crystal & symmetry & system & experiment & functional & remark & result \\
\hline
RbFeF$_6$ & R$\bar{3}$m, no. 166 & - & - & LDA & - & maximum site-projected spin moment 2.301 Bohr magnetons \\
CdI2-type VI$_2$ & - & -3% uniaxial strain along [1-100] & - & r2SCAN+D3(BJ)+SOC & - & maximum site-projected spin moment 2.680 Bohr magnetons; magnitude of the largest atomic orbital magnetic moment 0.015 Bohr magnetons \\
LiLa2RuO6 & C2/m & - & LiLa2RuO6 (P21/c): ordered moment 2.2 μB (powder, for Ru, neutron diffraction) & LAK & not the ground state & maximum site-projected spin moment 2.155 Bohr magnetons \\
2H-VS$_2$ & P6$_3$/mmc, no. 194 & - & - & HSE06+D3(BJ) & - & maximum site-projected spin moment 1.021 Bohr magnetons \\